RbFe2As2 (I4/mmm): theory against experiment

Lattice constant c. Calculations give 15.46 Å with r²SCAN and 14.52 Å with GGA-PBEsol. Measurements give 14.46 Å (tetragonal ThCr2Si2 type, single crystal, 300 K, four-circle X-ray diffraction) and 14.45 Å (single crystal, X-ray diffraction).

Lattice constant a. Calculations give 3.693 Å with GGA-PBEsol and 3.637 Å with r²SCAN. In the lab it is 3.872 Å (tetragonal ThCr2Si2 type, single crystal, 300 K, four-circle X-ray diffraction) and 3.871 Å (tetragonal ThCr2Si2 type, 300 K, powder X-ray diffraction).

Band gap. Calculations give 0.00 eV with GGA-PBEsol, 0.00 eV with HSE, 0.00 eV with PBEsol+DMFT, 0.00 eV with r2SCAN+rVV10, 0.15 eV with r²SCAN and 0.00 eV with GGA-PBE. Experiment gives 0 eV (a metal, no gap).